compound; space group; functional; E_form [eV per atom]; measured
monoclinic lutetium yttrium actinium sulfide LuYAc2S6; P21/c; r2SCAN meta-GGA; -2.49; -
tetragonal intermetallic Ni12Ga3Sn; P4/mmm; r2SCAN meta-GGA; -0.23; -
orthorhombic Mn2SiTe4; Pccm; r²SCAN+rVV10; -0.34; -
trigonal Si4BiAs5; P-3m1; r²SCAN+rVV10; -0.04; -
cementite-type Cr3C; -; r2SCAN meta-GGA; 0.11; -
orthorhombic LuOCl; Amm2; r2SCAN meta-GGA; -3.29; LuOCl (R-3m): formation enthalpy = -981 kJ/mol, or -3.39 eV/atom (powder, 298 K, oxide melt drop solution calorimetry)
UFe2SiC; Cmcm; r2SCAN meta-GGA; -0.31; -
tetragonal lithium silver iodide Li4AgI5; I-4; HSEsol; -1.16; -
tetragonal lithium rhenium oxide LiReO4; I41/a; r2SCAN meta-GGA; -1.93; LiReO4 (phase not stated): formation enthalpy = -253.4 kcal/mol (298 K)
triclinic lithium molybdenum fluoride LiMoF6; P-1; r²SCAN+U; -2.82; -
cubic intermetallic TaPdGa; F-43m; r2SCAN meta-GGA; -0.28; -
Cs2LiP; Cmcm; r2SCAN meta-GGA; -0.48; -
tetragonal potassium magnesium scandium fluoride KMgScF6; P4mm; r2SCAN meta-GGA; -3.84; -
monoclinic sodium aluminum sulfide Na3AlS3; C2; r²SCAN+rVV10; -1.37; -
monoclinic PtI3Cl; Cc; r²SCAN+rVV10; -0.29; -
triclinic PdBrCl; P-1; r2SCAN meta-GGA; -0.52; -
rhombohedral intermetallic Cs3LiPb4; R3m; r2SCAN meta-GGA; -0.29; -
filled skutterudite LaFe4P12; -; r2SCAN meta-GGA; -0.56; -
monoclinic Er2Si2O7; P21/c; HSE06 hybrid DFT; -3.40; -
orthorhombic cesium iron palladium fluoride CsFePdF6; Imma; r²SCAN+rVV10; -2.39; -
Ba2Co2O5; C2/c; r²SCAN+U; -2.04; -
rhombohedral KLiS·3H2O; R3; r²SCAN+rVV10; -1.15; -
rhombohedral strontium tantalum fluoride SrTaF7; R3m; PBE0; -3.67; -
PbBi2O4; I4/mmm; r²SCAN+rVV10; -1.14; -